With DFT-LDA, we obtain for scheelite-type MoBaO4 a volume of 16 Å³/atom. In experiments on it, the volume is 16.67 Å³/atom (298 K, diffraction).
Calculations on ReFe3Ti4 (space group Im-3m, no. 229) with PET-OMAD-S (machine-learned potential) yield a volume of 13 Å³/atom.
With PET-OMat-S (machine-learned potential), we obtain for InN (-1.2% biaxial strain in the (0001) plane) a volume of 16 Å³/atom. Measurements on unstrained InN (P63mc) find a volume of 15.39 Å³/atom (diffraction).
With MACE-MPA-0 (machine-learned potential), we obtain for zeta′-SnAu5 (+2.4% uniaxial strain along [0001]) a volume of 19 Å³/atom. In experiments on unstrained SnAu5 (R32), the volume is 17.88 Å³/atom (diffraction).
Calculations on tiemannite (HgSe) (at 4 GPa) with Stillinger-Weber (force field) yield a volume of 26 Å³/atom. In the lab, HgSe (F-43m) at ambient pressure shows a volume of 28.15 Å³/atom (diffraction).
With GGA-PBE, we obtain for ordered Zr0.5Hf0.5O2 (space group I4_1/a, no. 88) a volume of 11 Å³/atom.
Calculations on W (-1% biaxial strain in the (001) plane) with spline MEAM (force field) yield a volume of 16 Å³/atom. Experiment gives unstrained W (Im-3m) a volume of 15.85 Å³/atom (298 K, diffraction).
Calculations on Be2TeS (space group P-4m2) with PET-OMAD-S (machine-learned potential) yield a volume of 18 Å³/atom.